DFT results

According to PET-OMat-S (machine-learned potential), hcp elemental ruthenium (P63/mmc) has a volume of 13.8 Å³/atom. When it is measured, the volume is 13.57 Å³/atom (diffraction).

At the DFT-PBEsol level, substitutional Rb on the K site in α-KHF2 (sublattice concentration 1/8) shows a substitution energy of 0.09 eV.

At the DFT-PBEsol level, TiNbGe2 (Cmmm) shows a density of states within about 0.2 eV of the Fermi level of 0.533 states/eV per atom.

At the DFT-HSE06 level, a sheet of SiP2 (Pbam) (3 layers) shows a calculated band gap of 1.51 eV. Measurements on bulk SiP2 (Pbam) find an optical gap of 1.89 eV (300 K, optical absorption).

According to DFT-PBE, a neutral oxygen interstitial defect (O_i) in In2GaAlP4 (P-42m) (simulation box of 32 atoms) has a calculated widest gap near the Fermi level of 1.130 eV and a calculated gap between filled and empty levels of 1.130 eV. Experiment gives undoped Al0.25Ga0.25In0.5P (alloy, F-43m) a band gap of 2.25 eV (disordered alloy, at direct-indirect crossover composition).

At the PBEsol+D3 level, the (11-20) surface of Cd2Zn2S3Te (P3m1) (10.1 Å thick film) shows a calculated smallest direct gap of 1.191 eV.

At the PBE+D3(BJ) level, a two-dimensional (2D) nanosheet of MoSeTe (R3m) (layer count 2) (remark: doubtful) shows an electron affinity of 4.60 eV.

At the GW (G0W0 from PBE) level, TiO2 (P63/mmc) shows a calculated band gap of 5.62 eV. In the lab, TiO2 (phase not stated) shows a band gap of 3.2 eV (pure).

At the r2SCAN+D3(BJ) level, a two-dimensional (2D) nanosheet of Pt2SSe3 (Cm) (1L nanosheet) (remark: doubtful) shows an electron affinity of 4.59 eV.

According to DFT (LDA), Al3GaTe2SeS (P3m1) has a hole mass (harmonic mean over directions) of 0.278 m_e.

According to DFT-PBEsol, HfN (Immm) has a lattice constant a of 3.175 Å, a lattice constant b of 3.176 Å, a lattice constant c of 4.488 Å, a density of 14.13 g/cm³, a mean distance to the nearest neighbour of 2.244 Å and a mean distance from Hf to its 6 nearest neighbours of 2.245 Å. Experimentally, HfN (Fm-3m) has a density of 13.8 g/cm³.

According to PW91, the (10-10) surface of Pb4S3Se (R-3m) (6.2 Å thick film) has an electron affinity of 4.35 eV.

According to DFT-PBE, bismuth at the zirconium position (Bi_Zr) in ZrGe2SiO8 (C2/m) (on 1 of 4 sublattice sites) has a calculated widest gap near the Fermi level of 1.082 eV and a calculated gap between filled and empty levels of 0.239 eV.

At the DFT-r2SCAN level, a sheet of In2SeS (R3m) (4 layers) (remark: doubtful) shows an ionization energy of 5.65 eV.

At the DFT-PBEsol level, a neutral manganese self-interstitial (Mn_i) in manganese(II) pyrovanadate (Mn2V2O7) (C2/m) (simulation box of 33 atoms) shows a largest shift of a host atom of 1.144 Å.

According to DFT-PBE, the (001) surface of fcc metallic silver (12.4 Å thick film) has a mean distance to the nearest neighbour of 2.909 Å, a distance between the film's outermost nuclei of 10.27 Å and a shortest distance between two atoms of 2.899 Å.